r²SCAN gives monoclinic SnLi2GeO4 (space group C2, monoclinic) a volume of 12 Å³/atom.
vdW-DF3-opt2 predicts that rhombohedral CdBiO3 (space group R3, rhombohedral) has a volume of 15 Å³/atom.
r²SCAN predicts that KSrSb (space group P4/nmm) has a volume of 37 Å³/atom.
In experiments on Rb2ThF6 (P-62m), the volume is 17.29 Å³/atom (diffraction). r²SCAN+rVV10 gives Rb2ThF6 (space group P-62m) a volume of 17 Å³/atom.
r²SCAN gives cubic Mo3ScC4 (space group Pm-3m, cubic) a volume of 11 Å³/atom.
r²SCAN gives rhombohedral TiInS2 (space group R-3m, rhombohedral) a volume of 21 Å³/atom.
r²SCAN+rVV10 gives monoclinic LiSb3O7 (space group Pc, monoclinic) a volume of 12 Å³/atom.
r²SCAN predicts that orthorhombic InKCl4 (space group Pnna, orthorhombic) has a volume of 31 Å³/atom.
In experiments on LiCoO2 (R-3m), the volume is 8.06 Å³/atom (diffraction). r²SCAN+U gives O4-type LCO a volume of 8 Å³/atom.
PBE gives hexagonal BeScSi (space group P-6m2, hexagonal) a volume of 15 Å³/atom.
Experimentally, BaB2O4 (R3c) has a volume of 13.88 Å³/atom (223 K, diffraction). r²SCAN+rVV10 gives monoclinic barium borate (space group C2, monoclinic) a volume of 14 Å³/atom.
r²SCAN predicts that Mo6InS8 Chevrel phase has a volume of 19 Å³/atom.
r²SCAN predicts that tetragonal holmium oxytelluride (space group I4/mmm, tetragonal) has a volume of 19 Å³/atom.
r²SCAN+D4 gives trigonal ZrAl2Te4Br2 (space group P-3m1, trigonal) a volume of 33 Å³/atom.
In experiments on AlNaSi (P4/nmm), the volume is 21.03 Å³/atom (diffraction). r²SCAN gives tetragonal AlNaSi (space group P4/nmm, tetragonal) a volume of 21 Å³/atom.
Experimentally, AgIn2 (I4/mcm) has a volume of 22.17 Å³/atom (diffraction). r²SCAN predicts that phi-AgIn2 (space group I4/mcm) has a volume of 22 Å³/atom.
As measured, LiReO4 (P-1) has a volume of 14.47 Å³/atom (diffraction). r²SCAN gives tetragonal lithium perrhenate (space group I4_1/a, tetragonal) a volume of 13 Å³/atom.
As measured, MgAl2S4 (Pnma) has a volume of 19.10 Å³/atom (diffraction). r²SCAN predicts that rhombohedral magnesium thioaluminate (space group R-3m, rhombohedral) has a volume of 21 Å³/atom.
PBEsol gives monoclinic AlCoTh (space group C2/m, monoclinic) a volume of 19 Å³/atom.
r²SCAN predicts that tetragonal Li4PCl (space group I4_1/a, tetragonal) has a volume of 18 Å³/atom.
LDA predicts that orthorhombic CaGe3 (space group Cmcm, orthorhombic) has a volume of 21 Å³/atom.
r²SCAN+rVV10 gives triclinic W3KSe9 (space group P1, triclinic) a volume of 24 Å³/atom.
r²SCAN gives orthorhombic Sc3P2 (space group Pnma, orthorhombic) a volume of 19 Å³/atom.
r²SCAN gives monoclinic RuSiP (space group P2_1/c, monoclinic) a volume of 15 Å³/atom.